Simulation summary

Crystal; Space group; Case; Method; Remark; Mean atomic volume [Å³ per atom]; expt.
Ag3CuAl2; P3m1, no. 156; -; DFT-PBEsol; -; 15.6; -
β-Co2As2O7; C2/m; at 15 GPa; DFT-PBEsol; -; 10.5; Co2As2O7 (P-1) at ambient pressure: volume 11.81 Å³/atom (295 K, diffraction)
AgNCO; Cmcm, no. 63; -; DFT (LDA); doubtful: it relaxed to a cell whose proportions differ from the given one's by over 8%; 13.1; -
Cd3Zn3S2Se4; P3m1, no. 156; -; B3LYP; -; 26.0; -
Al2PSb; I-42d, no. 122; -; DFT-PBEsol; -; 24.4; -
AlN; P42/mnm, no. 136; -; PET-MAD-S 1.6 (machine-learned potential); -; 10.8; AlN (P63mc): volume 10.43 Å³/atom (diffraction)
Ta2O5; Cmmm, no. 65; initial space group Cmmm; DFT-r2SCAN; -; 13.8; Ta2O5 (Pmmm): volume 12.73 Å³/atom (diffraction)
W3Ti; Pm-3n, no. 223; -; DFT (LDA); -; 15.5; -
Mg3LaAl8; P3m1; -; r²SCAN+SOC; -; 19.5; -
Ti3Pd5; P4/mmm, no. 123; -; DFT-HSE06; -; 15.3; -
Al4P3As; Amm2, no. 38; (010)-plane biaxial strain: -3%; GFN1-xTB (tight binding); -; 20.6; -
LaHg3Al; I4mm; +1% biaxial strain in the (001) plane; DFT-HSE06; -; 24.4; -
Sr3Ga2SnGe; Imm2, no. 44; -; DFT-HSE06; -; 29.5; -
AgMn2GaTe4; I-42m, no. 121; -; DFT-PBEsol; -; 29.2; -
Cd4STe3; I-42m, no. 121; -; DFT-r2SCAN; -; 32.5; -
CsAgHfF6; P312, no. 149; -; PET-MAD-S 1.6 (machine-learned potential); -; 21.8; -